{"compound": "MgGeO3", "space_group": "C2/m", "system": "(001)-oriented surface, film thickness 6.2 Å", "method": "DFT (PBEsol)", "IP [eV]": 7.01}
{"compound": "wurtzite CdTe", "space_group": "P6_3mc", "method": "DFT (PBE)", "atomic volume [Å^3/atom]": 36.3, "measured": "CdTe (F-43m): volume 34.01 Å³/atom (diffraction)"}